Computed values

cubic NbZr (No. 227); MACE-MPA-0 (machine-learned potential) (remark: without LO-TO splitting); highest-frequency Γ mode without LO–TO splitting 141 cm^-1
purple gold (Al<sub>2</sub>Au); LDA; near-Fermi-level density of states (DOS, window half-width ≈ 0.2 eV) 0.303 states/eV per atom; average Fermi velocity 10.91 10⁵ m/s
Sc3IrIn2Al3 (P-62m); r²SCAN; resistivity ρ at 300 K 23 uOhm cm
SrAgZn (P4/nmm); GGA-PBEsol; ΔE<sub>f</sub> -0.2 eV/atom
orthorhombic Co<sub>2</sub>Mo (No. 71); GGA-PBEsol (remark: without LO-TO splitting); highest-frequency Γ mode without LO–TO splitting 244 cm^-1
monoclinic AgCNS (No. 15); GGA-PBEsol; average nearest-neighbor distance for carbon atoms 1.173 Å
rhombohedral Al<sub>4</sub>In<sub>3</sub>P<sub>7</sub> (No. 160), uniaxially strained by +3.6% along [1-100]; r²SCAN (remark: without LO-TO splitting); highest-frequency Γ mode without LO–TO splitting 466 cm^-1
monoclinic MgCa<sub>2</sub>N<sub>2</sub> (No. 12); GGA-PBEsol (remark: without LO-TO splitting); highest-frequency Γ mode without LO–TO splitting 558 cm^-1
Sc3YAl2N6 (P-3m1); GGA-PBEsol (remark: without LO-TO splitting); highest-frequency Γ mode without LO–TO splitting 692 cm^-1
orthorhombic WTaCN (No. 25); HSE06 (remark: doubtful: it includes the strain energy of another functional's geometry); ΔE<sub>f</sub> -0.7 eV/atom
rhombohedral AlLaO<sub>3</sub> (No. 167), uniaxially strained by -1.6% along [0001]; MS1; volume per atom 11 Å³ per atom [lab value: unstrained AlLaO3 (R-3c): volume 10.85 Å³/atom (diffraction)]
rhombohedral SnSrS<sub>2</sub> (No. 166); GGA-PBEsol (remark: without LO-TO splitting); highest-frequency Γ mode without LO–TO splitting 240 cm^-1
L10 PtV, uniaxially strained by -2% along [001]; HSE06; theoretical energy band gap 0.0 eV
tetragonal Cu<sub>2</sub>VMoGe<sub>4</sub> (No. 99); HSE12; near-Fermi-level density of states (DOS, window half-width ≈ 0.2 eV) 0.234 states/eV per atom
tetragonal Al<sub>3</sub>N<sub>2</sub>Sb (No. 119); HISS (remark: without LO-TO splitting); highest-frequency Γ mode without LO–TO splitting 759 cm^-1
cubic PbNiRhCd (No. 216); GGA-PBEsol; volume per atom 16 Å³ per atom